HSE06 hybrid DFT gives NeCs2PdI6 (Fm-3m) a calculated electronic band gap of 0.98 eV.
r2SCANh gives La3Zn (Pm-3m) a calculated electronic band gap of 0.00 eV.
r2SCAN meta-GGA predicts that PtB8O6 (P-3) has a calculated electronic band gap of 0.00 eV.
HSE06 hybrid DFT gives Ba2ZrPoO6 (R-3) a calculated electronic band gap of 3.79 eV.
HSE06 with spin-orbit coupling predicts that AgBi(CO3)2 (R-3) has a calculated electronic band gap of 3.66 eV.
r2SCAN meta-GGA predicts that BiZr3F15 (R3m) has a calculated electronic band gap of 6.27 eV.
r2SCAN meta-GGA gives Ta3Fe2OsSb3 (I-4m2) a calculated electronic band gap of 0.92 eV.
HSE06 hybrid DFT predicts that RbSbF6 (R-3) has a calculated electronic band gap of 7.75 eV.
r2SCAN+rVV10 gives SrZrN2 (P63/mmc) a calculated electronic band gap of 0.82 eV.
In the lab, CdTe (F-43m) shows a band gap of 1.5 eV (single crystal, 300 K, photoacoustic absorption edge). r2SCAN meta-GGA gives NaCl-type CdTe a calculated electronic band gap of 0.00 eV.
DD-r2SCANH with spin-orbit coupling gives CsPbF3 (R3c) a calculated electronic band gap of 5.51 eV.
DD-r2SCANH with spin-orbit coupling predicts that Na2TlAgF6 (R3) has a calculated electronic band gap of 4.97 eV.
r2SCAN+rVV10 predicts that CsRbCl2 (P4/mmm) has a calculated electronic band gap of 6.01 eV.
HSE06 hybrid DFT predicts that Cs2TlBiF6 (R-3) has a calculated electronic band gap of 4.07 eV.
DD-r2SCANH with spin-orbit coupling predicts that KGeIF2 (P21/m) has a calculated electronic band gap of 5.21 eV.
Experimentally, LiAsSe2 (Cc) has a band gap of 1.11 eV (powder). DD-RSH-CAM with spin-orbit coupling gives beta-LiAsSe2 a calculated electronic band gap of 1.13 eV.
rev-vdW-DF2 predicts that ScAsSe (P4/nmm) has a calculated electronic band gap of 0.00 eV.
Measurements on CsMgI3 (P63/mmc) find a band gap of 4.8 eV (CsNiCl3 type, approximate value). r2SCAN meta-GGA gives CsMgI3 (P63/mmc) a calculated electronic band gap of 3.72 eV.
rev-vdW-DF2 predicts that ThSe2 (P21/m) has a calculated electronic band gap of 2.01 eV.
DD-r2SCANH with spin-orbit coupling predicts that Li2BiSbO6 (C2) has a calculated electronic band gap of 4.38 eV.
r2SCAN+U predicts that Na2ZnNi3O8 (C2/m) has a calculated electronic band gap of 0.16 eV.
HSE06 hybrid DFT gives RhSi3SbAs2 (Cm) a calculated electronic band gap of 1.14 eV.
HSE06 hybrid DFT predicts that KNaTeO3 (P-3) has a calculated electronic band gap of 4.62 eV.
HSE06 hybrid DFT predicts that CsBi2F7 (R-3m) has a calculated electronic band gap of 5.91 eV.
HSE06 hybrid DFT gives Cs2SrV2O7 (R-3m) a calculated electronic band gap of 5.07 eV.
DD-r2SCANH with spin-orbit coupling predicts that Ba2CaNbO5(OH) (Cm) has a calculated electronic band gap of 6.19 eV.
HSE06 hybrid DFT predicts that LiBrO3·H2O (P1) has a calculated electronic band gap of 5.29 eV.
r2SCAN+rVV10 predicts that CsYTe2 (P3m1) has a calculated electronic band gap of 1.59 eV.
HSE06 hybrid DFT predicts that LiSi6S (R-3m) has a calculated electronic band gap of 1.26 eV.
r2SCAN+rVV10 gives SrGa2Br5Cl (P212121) a calculated electronic band gap of 3.78 eV.
HSE06 hybrid DFT gives K3Sc2V3O12 (P213) a calculated electronic band gap of 4.96 eV.
r2SCAN meta-GGA predicts that Sr3YbS4 (Pm-3m) has a calculated electronic band gap of 0.08 eV.